First-principles data

With GW (G₀W₀@PBEsol), we obtain for SnSiO4 in Cmmm a calculated smallest valence-to-conduction band gap at the same k-point of 3.720 eV.
Calculations on AlInSc2N4 in P2/m, No. 10 with GW (G₀W₀@PBE) yield a calculated smallest valence-to-conduction band gap at the same k-point of 2.715 eV.
With PBEsol, we obtain for cubic perovskite TiBaO3 (-0.8% biaxial strain in the (001) plane) a calculated smallest valence-to-conduction band gap at the same k-point of 1.866 eV. In the lab, unstrained TiBaO3 (Pm-3m) shows a band gap of 3.41 eV (thermal gap from high-temperature equilibrium conductivity (above 600 C), conductivity minimum vs PO2).
With PBEsol, we obtain for M'-TaYO4 (-1.2% biaxial strain in the (001) plane) a calculated smallest valence-to-conduction band gap at the same k-point of 4.380 eV. As measured, unstrained TaYO4 (C2/c) has an optical gap of 5.0 eV (single crystal, absorption edge from Tauc plots of polarized transmittance).
Calculations on HfAl2BaO6 in P4/mmm, No. 123 with HSE06@PBE yield a calculated smallest valence-to-conduction band gap at the same k-point of 4.383 eV.
Calculations on TiCdN2 in R-3m, No. 166 (+1.6% biaxial strain in the (0001) plane) with GW (G₀W₀@PBE) yield a calculated smallest valence-to-conduction band gap at the same k-point of 1.993 eV.
Calculations on Pb2SSe in P3m1 with PBEsol0 yield a calculated smallest valence-to-conduction band gap at the same k-point of 2.224 eV. In the lab, PbS0.5Se0.5 (alloy, Fm-3m) shows a band gap of 0.33 eV (300 K).
With PBE0@PBE, we obtain for ordered W0.75Mo0.25O3 in P4, No. 75 a calculated smallest valence-to-conduction band gap at the same k-point of 2.691 eV.